Computed values

We ran GGA-PBEsol on Mn3Rh (space group No. 115) (+1.8% [001]/[110] shear strain) and found that its electronic density of states near the Fermi level (within about 0.4 eV) is 1.106 states/eV per atom, its largest local magnetic moment (spin contribution) is 2.024 μB, its E_strain is 1.922 meV/atom and its shearing stress is 2.879 GPa. Measurements on unstrained Mn3Rh (cubic, Pm-3m) find an ordered moment of 3.5 μB (for Mn, 4.2 K).

When Ag7Ni2Sn2Sb (space group No. 164) (under an applied pressure of 12 GPa) is calculated with r²SCAN, the electronic density of states near the Fermi level (within about 0.4 eV) is 0.315 states/eV per atom.

When TiFe6Ge4Si2 (space group No. 191) is calculated with DFT-LDA (remark: doubtful: the cells may be in different spin or electronic states, so their differences needn't come from the stated change), the electronic density of states near the Fermi level (within about 0.4 eV) is 1.331 states/eV per atom and the largest local magnetic moment (spin contribution) is 0.993 μB.

When VAu4 (space group No. 87) (up-up-down spin configuration) is calculated with GGA-PBEsol, the electronic density of states near the Fermi level (within about 0.4 eV) is 0.755 states/eV per atom, the spin polarization around the Fermi energy is 25.91 %, the largest local magnetic moment (spin contribution) is 1.985 μB and the total energy difference ΔE relative to the FM-initialised state is -42.80 meV per V atom. Experimentally, VAu4 (I4/m) has an ordered moment of 1 μB (for V, pulsed-field magnetization).

We ran rev-vdW-DF2 on YRh4Si6 (space group No. 121) and found that its electronic density of states near the Fermi level (within about 0.4 eV) is 0.315 states/eV per atom.

When AlGaIn6N6Sb2 (space group Cm) (on the lattice of AlGaIn6N6As2) is calculated with r²SCAN, the electronic density of states near the Fermi level (within about 0.4 eV) is 0.142 states/eV per atom.

When Sn3Cd3Se2Te4 (space group No. 8) is calculated with DFT-LDA, the electronic density of states near the Fermi level (within about 0.4 eV) is 0.215 states/eV per atom.

When MnOsCo6Ga4 (space group No. 139) is calculated with GGA-PBEsol, the electronic density of states near the Fermi level (within about 0.4 eV) is 0.892 states/eV per atom, the spin polarization around the Fermi energy is 8.34 % and the largest local magnetic moment (spin contribution) is 2.006 μB.

We ran optPBE-vdW on Mg3Pb3Cu4In4 (space group No. 12) (ordered, space group C2/m, 100% unlike pairs) and found that its electronic density of states near the Fermi level (within about 0.4 eV) is 0.358 states/eV per atom.

When AgAlTe2 (space group Amm2) is calculated with HSE, the electronic density of states near the Fermi level (within about 0.4 eV) is 0.087 states/eV per atom.

We ran r²SCAN on Au2SnBi (space group No. 187) (ordered, space group P-6m2, 100% unlike pairs) and found that its electronic density of states near the Fermi level (within about 0.4 eV) is 0.394 states/eV per atom and its energy relative to the P3m1 ordering is 2.288 meV/atom.

We ran DFT-LDA on PdAuAl2 (space group P4/mmm) and found that its electronic density of states near the Fermi level (within about 0.4 eV) is 0.239 states/eV per atom and its ΔE relative to P-3m1 is -82.50 meV/atom.